Computed values

Crystal  Space group  Case  Functional  Remark  Result  expt.
CaLaPd2As2  P-3m1  -  r2SCAN+SOC  -  calculated bandgap energy 0.00 eV  -
AuSbAs2  I-42d  -  DFT-PBEsol  -  elastic modulus C33 81.60 GPa; elastic modulus C44 22.05 GPa; Poisson's ratio (Hill) 0.384; longitudinal sound speed in the polycrystalline material 3.487 km s⁻¹; polycrystalline transverse sound velocity 1.513 km s⁻¹; Debye temperature ΘD from the average sound velocity 170.2 K  -
Fe2Co2Al  R-3m  -  EAM (force field)  without LO-TO splitting  top zone-centre optical mode 347 1/cm  -
Si  P21/m, monoclinic  at 6 GPa  DFT-PBEsol  -  lowest optical phonon frequency at Γ (imaginary shown as negative) -37.78 1/cm  -
Pd3Pt3Ag2  C2/m, monoclinic  -  hybrid DFT (HSE06)  -  N(E) within ~0.4 eV of EF 0.672 states/eV per atom; max. Γ phonon freq. (computed cell) 222.5 1/cm  -
antiperovskite Mn4N  -  -  hybrid DFT (HSE06)  -  average volume per atom 13.6 Å^3/atom  volume 11.57 Å³/atom (diffraction)
Sc2GeO  P63/mmc, hexagonal  -  hybrid DFT (HSE06)  -  lowest optical phonon frequency at Γ (imaginary shown as negative) 83.63 1/cm  -
Na2YScTe4  P2/m, monoclinic  -  hybrid DFT (HSE06)  -  average volume per atom 30.3 Å^3/atom  -
Na2GeBr2Cl2  Cmmm, orthorhombic  uniaxial strain ε = +1% along [010]  PBE0  -  calculated minimum direct band gap 4.566 eV  -
Ga2Al2AsSb3  P3m1, trigonal  (11-20) in-plane biaxial strain of -1%  DFT (r2SCAN)  -  strain along the (11-20) plane normal 0.632 %  -
Cu8SnSi  P4/m, tetragonal  -  hybrid DFT (HSE06)  -  average volume per atom 12.9 Å^3/atom  -
Cs2PbCl2At2  I4/mmm  -  MS2  -  hole effective mass (harmonic mean over directions) 0.820 m0  -
MgZnO2  Pmn21  -  DFT (r2SCAN)  -  calculated bandgap energy 2.28 eV  Mg0.5Zn0.5O (alloy): band gap 4.5 eV (film, metastable solid solution)
K2N2Cl  C2/m  -  vdW-DF3-opt2  -  average volume per atom 22.7 Å^3/atom  -
Nb3TiCN2  Imm2  -  PET-MAD-S 1.6 (machine-learned potential)  without LO-TO splitting  top zone-centre optical mode 600 1/cm  -
γ-SrRh2As2  -  -  DFT-PBEsol  -  ρ(300 K) 43.4 μΩ-cm  -